DFT results

1. PdNi2AuSn2 (Cmmm): BEEF-vdW atomic volume 18.8 Å³ per atom
2. Ca3PCl3 (Cmmm): r2SCAN+SOC atomic volume 26.2 Å³ per atom; vs measured: Ca3PCl3 (Pm-3m): volume = 26.22 Å³/atom (diffraction)
3. A15 Ta3Au, +1% uniaxial strain along [001]: MACE-MPA-0 (machine-learned potential) atomic volume 17.4 Å³ per atom; vs measured: unstrained Ta3Au (Pm-3n): volume = 17.78 Å³/atom (diffraction)
4. RuPdSi2 (P4/mmm): PET-OMAD-S (machine-learned potential) atomic volume 13.1 Å³ per atom
5. ReFeNi (P3m1): WC (remark: not the ground state) atomic volume 12.3 Å³ per atom
6. SiTe2 (I-42d): r2SCAN meta-GGA atomic volume 34.6 Å³ per atom
7. HfNbPtS6 (P3m1): rVV10 atomic volume 20.8 Å³ per atom
8. Nb5Mo (Cmmm), -1.2% uniaxial strain along [010]: MACE-MPA-0 (machine-learned potential) atomic volume 17.7 Å³ per atom